- CuCoCrO4 [P4122]: r²SCAN+U local magnetic moment on Cu -0.90 Bohr magnetons, local magnetic moment on Co 2.42 Bohr magnetons, local magnetic moment on Cr 2.38 Bohr magnetons
- hexagonal ruthenium(III) bromide (RuBr3) [P6_3/mcm]: r²SCAN+rVV10 local magnetic moment on Ru 0.17 Bohr magnetons; vs experiment: RuBr3 (BiI3-type honeycomb, R-3): ordered moment 0.74 μB (for Ru, 3 K, neutron powder diffraction)
- tetragonal VFePd6 intermetallic [P4/mmm]: r²SCAN local magnetic moment on V 1.55 Bohr magnetons, local magnetic moment on Fe 3.62 Bohr magnetons
- orthorhombic V5FeRu6 intermetallic [Cmmm]: r²SCAN local magnetic moment on Fe 3.31 Bohr magnetons
- monoclinic Co2Ni6Ir intermetallic [C2/m]: r²SCAN local magnetic moment on Co 2.02 Bohr magnetons, local magnetic moment on Ir 0.83 Bohr magnetons
- trigonal TiTa2Se4S2 [P3m1]: r²SCAN+rVV10 local magnetic moment on Ti -0.04 Bohr magnetons
- YCmV2O8 [I-4m2]: r²SCAN Cm magnetic moment 6.41 Bohr magnetons
- EuMg5As4 [P-3m1]: r²SCAN local magnetic moment on Eu 6.86 Bohr magnetons
- tetragonal TiV2Mn3 intermetallic [P4/mmm]: r²SCAN local magnetic moment on Ti -0.92 Bohr magnetons, local magnetic moment on V -1.84 Bohr magnetons
- hexagonal niobium vanadium telluride (Nb3VTe6) [P6_322]: r²SCAN+rVV10 local magnetic moment on V 2.12 Bohr magnetons
- trigonal barium iron scandium oxide (Ba3Fe2ScO9) [P-3m1]: r²SCAN+U local magnetic moment on Fe 3.32 Bohr magnetons
- rhombohedral thallium cerium titanium sulfide (Tl3Ce3TiS8) [R-3m]: r²SCAN+rVV10 local magnetic moment on Ti 0.09 Bohr magnetons
- CuMg6MnO8 [P4/mmm]: r²SCAN+U local magnetic moment on Cu 0.52 Bohr magnetons, local magnetic moment on Mn 4.03 Bohr magnetons
- trigonal EuPdSbO6 [P-31c]: r²SCAN local magnetic moment on Eu 6.00 Bohr magnetons, local magnetic moment on O -0.03 Bohr magnetons
- FeTa3(PO4)6 [R3]: r²SCAN+U local magnetic moment on Fe 4.11 Bohr magnetons
- monoclinic potassium thallium plutonium selenide (K3TlPu2Se6) [C2/m]: r²SCAN+rVV10 local magnetic moment on Pu 4.26 Bohr magnetons
- monoclinic Rh(Se2O5)(SeO4) [Cc]: r²SCAN local magnetic moment on Rh 0.48 Bohr magnetons
- NaIn2MoF8 [C2/m]: r²SCAN+U local magnetic moment on Mo 1.74 Bohr magnetons
- monoclinic potassium plutonium tin sulfide (K2Pu2SnS6) [C2/m]: r²SCAN+rVV10 local magnetic moment on Pu 4.70 Bohr magnetons, local magnetic moment on Sn 0.04 Bohr magnetons
- hexagonal barium europium iodide (Ba2EuI6) [P-62m]: r²SCAN+rVV10 local magnetic moment on Eu 6.96 Bohr magnetons
- rhombohedral lithium americium arsenide (Li4AmAs2) [R-3m]: r²SCAN local magnetic moment on Am 6.59 Bohr magnetons, local magnetic moment on As -0.06 Bohr magnetons
- rhombohedral YbPu(BO3)2 [R-3]: r²SCAN local magnetic moment on Yb -0.64 Bohr magnetons, local magnetic moment on Pu 4.18 Bohr magnetons
- orthorhombic barium cerium nickel sulfide (BaCeNiS3) [Cmcm]: r²SCAN local magnetic moment on Ce 0.49 Bohr magnetons, local magnetic moment on Ni -0.47 Bohr magnetons
- orthorhombic CrMn2Co3 intermetallic [Cmmm]: r²SCAN local magnetic moment on Cr 0.99 Bohr magnetons